## TiTa2C3 (P-3m1)
r2SCAN results
energy of formation: -0.87 eV per atom

## Cd2In2O5 (P63/mmc)
MACE-MPA-0 (machine-learned potential) results
energy of formation: -1.43 eV per atom

## nickel monosilicide (#216)
PBE results
energy of formation: 0.23 eV per atom
observed: NiSi (Pnma): formation enthalpy -86.3 kJ/mol

## HfSi3C4 (#156)
PET-MAD-S 1.6 (machine-learned potential) results
energy of formation: -0.23 eV per atom

## Sn2Pb4Sb2O13 (#44)
SevenNet-l3i5 (machine-learned potential) results
energy of formation: -1.45 eV per atom

## Ni5Pt3CoFe3 (#47)
MACE-MPA-0 (machine-learned potential) results
energy of formation: -0.14 eV per atom

## SnPd2RhV2 (#164)
PBE results
energy of formation: -0.18 eV per atom

## ScGaZnO4 (R3m)
optB88-vdW results
remark: doubtful: it includes the strain energy of another functional's geometry
energy of formation: -2.63 eV per atom

## Ta2SrBa3O9 (#194)
r2SCAN results
energy of formation: -3.29 eV per atom

## In2TeP (Imma)
r2SCAN results
energy of formation: -0.12 eV per atom

## isoferroplatinum (Pt3Fe)
PBE results
remark: not the ground state
energy of formation: -0.20 eV per atom
observed: formation enthalpy -82.6 kJ/mol (give or take 0.024)

## Cd6S4SeTe (P3m1)
PBEsol results
energy of formation: -0.56 eV per atom